DFT results

TiCdN₂ (Pna2₁, #33) by PET-OMat-S (machine-learned potential) -> bulk modulus B 133 GPa
TaMnNi2 (I4/mmm) by PET-OMat-S (machine-learned potential) -> C44 116.2 GPa, Voigt-Reuss-Hill Poisson ratio ν_VRH 0.261
carbon tetrafluoride phase II, under an applied pressure of 8 GPa by HSE06+D3 -> first-shell C bond distance (max.) 1.320 angstrom, ΔV/V0 -29.07 %
ReTa₂S₄Se₂ (P3m1, #156) by HSE06+D3(BJ) (remark: doubtful) -> E_f -0.92 eV/atom
Zn₆La₂Ca (P6/mmm, #191) by r2SCAN meta-GGA -> cell parameter a 7.839 angstrom, length of lattice vector c 3.798 angstrom, mass per unit volume 5.834 g cm⁻³, mean nearest-neighbour distance 2.792 angstrom, min. Ca–1NN distance 3.198 angstrom, first-shell Ca bond distance (max.) 3.198 angstrom
MgPt2Ni (P4/mmm), spins ferromagnetic by DFT (PBEsol) -> transverse sound velocity vt of the polycrystalline aggregate 2.399 km s⁻¹, Debye characteristic temperature from elastic data 332.2 K
NbVPt14 (P-1) by r2SCAN+rVV10 -> computed bandgap 0.00 eV
CrW₃O₁₂ (I4mm, #107), keeping the W₃MoO₁₂ lattice by DFT (PBEsol) (remark: doubtful) -> extinction coefficient κ (λ = 589 nm) 1.504
Ca2CdPSb (Cmc21), +0.5% uniaxial strain along [100] by DFT (PBEsol) -> computed bandgap 0.79 eV
Cd₄Sn₂Se₃Te₃ (Cm, #8) by HSE06 hybrid DFT -> ⟨dNN⟩ (Sn site, 4-fold coordination) 3.007 angstrom
YCo2P2 (P4/nmm) by r2SCAN meta-GGA -> cell volume per atom 13.7 Å³/atom
Fe₂TiSr₃O₉ (P4/mmm, #123), uniaxial strain ε = +0.8% along [110] by DFT (PBEsol) -> net magnetization 0.44 μ_B/atom
vacancy-ordered double perovskite cesium tellurium chloride (Fm-3m, #225) by HSE06 hybrid DFT -> cell volume per atom 34.3 Å³/atom [experiment: volume 31.69 Å³/atom (diffraction)]
La2YCu3O6 (C2/m), +3% biaxial strain in the (001) plane, other dimensions held by r2SCAN meta-GGA -> computed direct band gap 2.877 eV
SnMgP₂O₈ (C2/m, #12) by MACE-MPA-0 (machine-learned potential) -> lowest zone-center optical phonon frequency (negative if imaginary) 129.3 cm⁻¹
Ni₄Pt (I4/mmm, #139), antiferromagnetic order between adjacent (110) planes by DFT (PBEsol) -> cell volume per atom 11.4 Å³/atom